Simulation summary

Task: estimate the r2SCAN result for BaNa4O3 [#166].
Answer: magnetic moment 0.0 μB per atom

Q: What does HSE06 give for orthorhombic silver aluminum oxide?
A: The calculated band gap is 2.4 eV.
In experiments on AgAlO2 (Pna21), the optical gap is 2.95 eV (at an unstated temperature, on a powder).

Task: estimate the PBE result for AuBa2Ge [#38].
Answer: magnetic moment 0.0 μB per atom

Task: estimate the r2SCAN result for NpNi5 [P6/mmm].
Answer: magnetic moment 0.3 μB per atom

Q: What does r2SCAN give for H2LiO4V [#43]?
A: The magnetic moment is 0.0 μB per atom.

Q: What does HSE06 give for Ba5ClP3 [#193]?
A: The calculated band gap is 1.1 eV.

Q: What does r2SCAN+rVV10 give for the GeS4Zn2 (112) surface [#82]?
A: The surface energy is 0.7 J/m².

Task: estimate the VASP (PBEsol with hybrid band edges) result for SnSe containing 10^16.3 Na atoms/cm³, grown at 400 °C and anion richness 1 (0 = anion-poor, 1 = anion-rich).
Answer: log10 of the holes per cm³ 18.57, acceptor level 0.00163 eV and supersaturation -0.635 eV

Q: What does r2SCAN give for AcGaGe [#74]?
A: The volume is 26 Å³ per atom.

Task: estimate the r2SCAN+rVV10 result for the anti-CdCl2-type cesium monoxide (0001) surface.
Answer: surface energy 0.1 J/m²

Task: estimate the r2SCAN result for NiRhSb3Te [#4].
Answer: density 8.42 g/cm³, energy above competing phases 59 meV/atom, cohesive energy 3.67 eV/atom and states at Fermi level 0.15 per eV per atom

Task: estimate the LDA result for Ge2LaNiSi [#107].
Answer: density 7.13 g/cm³ and states at Fermi level 0.23 per eV per atom

Task: estimate the r2SCAN result for BaBr4Zn [#88].
Answer: calculated least direct gap 4.20 eV

Task: estimate the r2SCAN result for BCuPt3 [#221].
Answer: volume 14 Å³ per atom

Task: estimate the r2SCAN result for BrEu2H3 [#164].
Answer: volume 17 Å³ per atom

Q: What does r2SCAN give for the Er3Pt2 (001) surface [#140]?
A: The surface energy is 1.2 J/m².